First-principles data

With r2SCAN+rVV10, we obtain for Nb3AsTeI5 (Pm) an atomic volume of 34 Å³/atom.
Calculations on trigonal Li₃BiBr₃Cl₃ (P31m) with DFT (r2SCAN) yield an atomic volume of 27 Å³/atom.
Calculations on SrCdSn (Pnma) with DFT (r2SCAN) yield an atomic volume of 29 Å³/atom.
Calculations on monoclinic LiLa₂O₂(PO₄) (P2/c) with DFT (r2SCAN) yield an atomic volume of 13 Å³/atom.
Calculations on trigonal CdSn₄Te₅ (P3m1) with r2SCAN+rVV10 yield an atomic volume of 33 Å³/atom.
With DFT (r2SCAN), we obtain for rhombohedral Na₃N (R-3m) an atomic volume of 30 Å³/atom. Experiment gives Na3N (Pm-3m) a volume of 26.37 Å³/atom (293 K, diffraction).
With DFT (r2SCAN), we obtain for monoclinic Ag₂AlBS₄ (Pc) an atomic volume of 19 Å³/atom.
Calculations on Mg5InGa (C2/m) with DFT (r2SCAN) yield an atomic volume of 21 Å³/atom.
With r2SCAN+rVV10, we obtain for monoclinic BaSnS₂ (P2₁/c) an atomic volume of 28 Å³/atom. Measurements on BaSnS2 (P21/c) find a volume of 28.57 Å³/atom (diffraction).
Calculations on trigonal Si₃P₂ (P3m1) with DFT (r2SCAN) yield an atomic volume of 21 Å³/atom.
With r2SCAN+rVV10, we obtain for triclinic Na₂SbAsSe₄ (P-1) an atomic volume of 27 Å³/atom.
With r2SCAN+rVV10, we obtain for monoclinic RaBiO₂Br (C2/m) an atomic volume of 24 Å³/atom.
With DFT (r2SCAN), we obtain for Ba2HfPoO6 (R-3) an atomic volume of 16 Å³/atom.
Calculations on orthorhombic KNaPdTe₂ (Cmc2₁) with DFT (r2SCAN) yield an atomic volume of 30 Å³/atom.
Calculations on KLiBe2F6 (I-42d) with r2SCAN+rVV10 yield an atomic volume of 12 Å³/atom.
Calculations on CsZn2AsTe (I4mm) with DFT (r2SCAN) yield an atomic volume of 29 Å³/atom.
With DFT (r2SCAN), we obtain for monoclinic Na₅Bi₂H (Cm) an atomic volume of 28 Å³/atom.
Calculations on Ra3Ba (Pm-3m) with DFT-PBEsol yield an atomic volume of 63 Å³/atom.
With DFT (r2SCAN), we obtain for cubic PaRh₃Be (Pm-3m) an atomic volume of 15 Å³/atom.
Calculations on Pt2ZnGa2Si (P-4m2) with DFT-PBEsol yield an atomic volume of 17 Å³/atom.
With DFT (r2SCAN), we obtain for orthorhombic NaTmHg₄Tl₂ (Amm2) an atomic volume of 24 Å³/atom.
With DFT (r2SCAN), we obtain for cubic SrCa₃Pd (Pm-3m) an atomic volume of 38 Å³/atom.
Calculations on CsCl-type HfPd with DFT (r2SCAN) yield an atomic volume of 18 Å³/atom.
Calculations on CaF2 (Pnma) with r2SCAN+rVV10 yield an atomic volume of 12 Å³/atom. In experiments on CaF2 (Fm-3m), the volume is 13.59 Å³/atom (diffraction).
Calculations on rhombohedral ordered Na₀.₅Li₀.₅F (R-3m) with DFT (r2SCAN) yield an atomic volume of 10 Å³/atom.
Calculations on orthorhombic K₅AuO₂I₂ (Pbam) with r2SCAN+rVV10 yield an atomic volume of 27 Å³/atom. When K5AuO2I2 (Pbam) is measured, the volume is 27.84 Å³/atom (diffraction).
With BEEF-vdW, we obtain for YbCuGe (P63/mmc) an atomic volume of 20 Å³/atom. Experiment gives YbCuGe (P63mc) a volume of 18.04 Å³/atom (diffraction).
Calculations on Cs2I5Br (P21/m) with r2SCAN+rVV10 yield an atomic volume of 44 Å³/atom.
Calculations on monoclinic Rb₂Bi₂S₃F₂ (C2/m) with r2SCAN+rVV10 yield an atomic volume of 25 Å³/atom.
Calculations on monoclinic La₂HgS₂Br₄ (C2/m) with DFT (r2SCAN) yield an atomic volume of 30 Å³/atom.
With DFT (r2SCAN), we obtain for As8O11 (P1) an atomic volume of 17 Å³/atom.
Calculations on monoclinic NaCaCo₂O₄ (P2/m) with DFT (r2SCAN) yield an atomic volume of 10 Å³/atom.